According to r²SCAN+rVV10, MnTiTe2 (space group R-3m) has an enthalpy of formation of -0.57 eV/atom.

At the r²SCAN+rVV10 level, orthorhombic Ag2Nb2S5 (space group Pnma, no. 62) shows an enthalpy of formation of -0.85 eV/atom.

According to DFT (r2SCAN), TiCrB4 (space group P6/mmm) (no spin) has an enthalpy of formation of -0.66 eV/atom.

At the DFT (r2SCAN) level, Gd2NF3 (space group Ibam) shows an enthalpy of formation of -3.47 eV/atom.

At the r²SCAN+rVV10 level, As2Te6 (space group I213) (no spin) shows an enthalpy of formation of 0.18 eV/atom.

At the DFT (PBEsol) level, orthorhombic Na2CrN2 (space group Ibam, no. 72) shows an enthalpy of formation of -0.41 eV/atom.

According to r²SCAN+U, orthorhombic Al2VO4 (space group Pbcm, no. 57) has an enthalpy of formation of -3.01 eV/atom.

At the r²SCAN+rVV10 level, monoclinic FeSi2P4 (space group Cm, no. 8) shows an enthalpy of formation of -0.26 eV/atom.

According to r²SCAN+rVV10, trigonal Mg2CoSe3 (space group P-3m1, no. 164) has an enthalpy of formation of -0.99 eV/atom.

According to DFT (r2SCAN), ScZrN (space group P4/mmm) has an enthalpy of formation of -1.41 eV/atom.

At the DFT (r2SCAN) level, Ba3V2O7 (space group P21/c) shows an enthalpy of formation of -2.96 eV/atom.

According to DFT (r2SCAN), trigonal CaAlSn5 (space group P-3m1, no. 164) has an enthalpy of formation of -0.21 eV/atom.

According to DFT (r2SCAN), cubic Sc4SiS8 (space group F-43m, no. 216) has an enthalpy of formation of -1.74 eV/atom.

According to r²SCAN+U+rVV10, trigonal Ni3Ti5Cl24 (space group P-31m, no. 162) has an enthalpy of formation of -1.53 eV/atom.

According to r²SCAN+U, tetragonal KCuNiF6 (space group P4/nmm, no. 129) has an enthalpy of formation of -2.23 eV/atom.

At the r²SCAN+rVV10 level, monoclinic Sn2SiTe6 (space group Cm, no. 8) shows an enthalpy of formation of -0.13 eV/atom.

According to LAK, tetragonal Be2AlP5 (space group I-4, no. 82) has an enthalpy of formation of -0.41 eV/atom.

According to DFT (r2SCAN), triclinic CuHfVO5 (space group P-1, no. 2) has an enthalpy of formation of -2.57 eV/atom.

According to DFT (r2SCAN), tetragonal Mn2PdAu (space group I4/mmm, no. 139) has an enthalpy of formation of -0.43 eV/atom.

At the r²SCAN+U+rVV10 level, triclinic FeSnSe2O6 (space group P-1, no. 2) shows an enthalpy of formation of -1.29 eV/atom.

According to hybrid DFT (HSE06), tetragonal LiZn2InTe4 (space group I-4, no. 82) has an enthalpy of formation of -0.69 eV/atom.

At the DFT (r2SCAN) level, hexagonal Cr2Nb3N6 (space group P63/mcm, no. 193) shows an enthalpy of formation of -0.98 eV/atom.

At the DFT (r2SCAN) level, Ta4As3 (space group I-43d) shows an enthalpy of formation of -0.38 eV/atom.

At the r²SCAN+rVV10 level, hexagonal Li26MgBi9 (space group P63/mcm, no. 193) shows an enthalpy of formation of -0.58 eV/atom.

At the DFT (r2SCAN) level, tetragonal Sr2CuNiCoFeN4 (space group I4/mmm, no. 139) shows an enthalpy of formation of -0.39 eV/atom.

At the DFT (r2SCAN) level, orthorhombic Ba2MgTe3 (space group Pnma, no. 62) shows an enthalpy of formation of -1.76 eV/atom.

According to DFT (r2SCAN), monoclinic NiTi2V2N3 (space group P21/m, no. 11) has an enthalpy of formation of -1.34 eV/atom.

According to DFT (r2SCAN), rhombohedral Li2Sc3P3S (space group R3m, no. 160) has an enthalpy of formation of -1.60 eV/atom.

At the DFT (r2SCAN) level, Ni2CuC2 (space group P-3m1) shows an enthalpy of formation of 0.06 eV/atom.

According to r²SCAN+rVV10, hexagonal TaVS2 (space group P63/mmc, no. 194) has an enthalpy of formation of -1.06 eV/atom.

At the DFT (r2SCAN) level, triclinic AuGaZrO4 (space group P-1, no. 2) shows an enthalpy of formation of -2.25 eV/atom.

At the r²SCAN+U level, WO3 (space group P6mm) shows an enthalpy of formation of -2.18 eV/atom. In experiments on WO3 (P21/c), the formation enthalpy is -842.9 kJ/mol.